At the PET-OMat, Reuss's bound at 300 K, on a structure that the potential relaxed and DFT didn't level, tetragonal terbium orthophosphate shows a compression modulus of 125 GPa.
According to r2SCAN, Reuss's bound at 300 K, MnP-type nickel monosilicide in Pnma has a compression modulus of 171 GPa. When it is measured, the bulk modulus is 165 GPa (powder, 300 K, synchrotron X-ray diffraction in a diamond anvil cell).
According to HSEsol, spinel germanium(IV) nitride has a compression modulus of 272 GPa. Experiment gives it a bulk modulus of 295 GPa (γ, spinel, equation of state).
According to r2SCAN0, hcp hafnium metal has a compression modulus of 117 GPa. Experiment gives Hf (P63/mmc) a bulk modulus of 111 GPa (298 K, compressibility).
According to PBE0, stolzite (lead(II) tungstate) has a compression modulus of 71 GPa. As measured, it has a bulk modulus of 67 GPa.
According to r2SCAN, Reuss's bound at 300 K, rhombohedral lanthanum aluminum oxide in R-3c has a compression modulus of 192 GPa. Experimentally, LaAlO3 (R-3c) has a bulk modulus of 190 GPa.
According to B3LYP, zincblende boron monophosphide in F-43m has a compression modulus of 162 GPa. Experiment gives BP (F-43m) a bulk modulus of 172 GPa.
At the revPBE+D3 level, FeGe(OH)6 in P1 (remark: D3 may have made this false) shows a compression modulus of 83 GPa. In experiments on FeGe(OH)6 (tetragonal stottite, P42/n), the bulk modulus is 78.4 GPa (single crystal, 300 K, high-pressure single-crystal X-ray diffraction).